Simulation summary

PET-MAD-S 1.6 (machine-learned potential) gives 2H-WTe2 [P63/mmc] (remark: doubtful: it includes the strain energy of another functional's geometry) an energy of formation of -0.07 eV per atom. In the lab, WTe2 (Pmn21) shows a formation enthalpy of -38 kJ/mol (single crystal, 298.15 K, fluorine combustion calorimetry).
PET-OMAD-S+D3(BJ) (machine-learned potential) predicts that Zn5SSe2Te2 [Imm2] has an energy of formation of -0.51 eV per atom.
MACE-MPA-0 (machine-learned potential) predicts that TeI2 [P42/mnm] (remark: doubtful: it includes the strain energy of another functional's geometry) has an energy of formation of -0.22 eV per atom.
PBE+U predicts that Rb2Fe3O4 [C2/c] has an energy of formation of -1.45 eV per atom.
DFT (PBEsol) gives LiCo6N4 [P-6m2] (remark: doubtful) an energy of formation of -0.01 eV per atom.
PBE+U gives MnCoP2O7 [C2] an energy of formation of -2.42 eV per atom.
DFT (PBE) gives YCr6Ge5Si [Cmcm] an energy of formation of -0.23 eV per atom.
RPBE predicts that MoRu2 [Fd-3m] (remark: doubtful: it includes the strain energy of another functional's geometry) has an energy of formation of 0.31 eV per atom.
rev-vdW-DF2 gives BP [P63/mmc] an energy of formation of -0.02 eV per atom. Experiment gives BP (F-43m) a formation enthalpy of -115 kJ/mol (give or take 0.024, from β-rhombohedral boron and white phosphorus, at 298 K, by fluorine combustion calorimetry).
DFT (LDA) predicts that Mn3SnC [R-3m] (remark: doubtful: it includes the strain energy of another functional's geometry) has an energy of formation of -0.02 eV per atom.
DFT (PBE) predicts that YGe2TaO8 [I-4m2] has an energy of formation of -2.37 eV per atom.
DFT (PBE) gives Mg8S4Se3Te [P3m1] an energy of formation of -1.26 eV per atom.
DFT (PBEsol) predicts that Ni2InSb [P21] has an energy of formation of -0.05 eV per atom.
rSCAN predicts that ScAlP2 [R3m] (remark: doubtful: it includes the strain energy of another functional's geometry) has an energy of formation of -0.89 eV per atom.
DFT (LDA) predicts that VSnS2Se2 [P3m1] (remark: doubtful: it includes the strain energy of another functional's geometry) has an energy of formation of -0.53 eV per atom.
DFT (PBEsol) gives CoPdPAs [Pmm2] an energy of formation of -0.34 eV per atom.
DFT (PBEsol) predicts that In3AlP3As [P3m1] has an energy of formation of -0.26 eV per atom.
SevenNet-0 (machine-learned potential) predicts that Ba2TiZrO6 [P4/mmm] has an energy of formation of -3.19 eV per atom.
DFT (PBE) gives AlNbC2 [P-6] an energy of formation of 0.41 eV per atom.
MACE-MPA-0 (machine-learned potential) predicts that PbHgTe2 [P4/mmm] has an energy of formation of -0.21 eV per atom.
DFT (LDA) gives Sn4C3Ge [P3m1] (remark: doubtful: it includes the strain energy of another functional's geometry) an energy of formation of 0.78 eV per atom.
DFT (LDA) predicts that ScGaO3 [R32] (remark: doubtful: it includes the strain energy of another functional's geometry) has an energy of formation of -3.09 eV per atom.
PW91 predicts that Cu2InGaO4 [P-3m1] (remark: doubtful: it includes the strain energy of another functional's geometry) has an energy of formation of -1.19 eV per atom.
DFT (PBEsol) predicts that InBN2 [R3] has an energy of formation of -0.17 eV per atom.
DFT (r2SCAN) predicts that Hf2ZrVN4 [Pmm2] (remark: doubtful: it includes the strain energy of another functional's geometry) has an energy of formation of -1.76 eV per atom.
DFT (PBEsol) gives Ba3SnNb2O9 [P4/mmm] an energy of formation of -2.78 eV per atom.
MACE-MPA-0 (machine-learned potential) gives AgCu3O2 [R-3m] an energy of formation of -0.44 eV per atom.
DFT (LDA) gives SnBiSbTe4 [I-4m2] an energy of formation of -0.05 eV per atom.
MS2 predicts that Tl4C3 [R-3m] (remark: doubtful: it includes the strain energy of another functional's geometry) has an energy of formation of 1.61 eV per atom.
MACE-MPA-0 (machine-learned potential) predicts that WN [Fm-3m] has an energy of formation of 0.18 eV per atom. As measured, WN (phase not stated) has a formation enthalpy of -24 kJ/mol, or -0.124 eV/atom.
DFT (PBE) gives Co2Pd5Zn2Ga [C2/m] an energy of formation of -0.25 eV per atom.
PET-OMAD-S (machine-learned potential) gives ordered Hf0.5Zr0.5Se2 [Cmmm] an energy of formation of -1.19 eV per atom.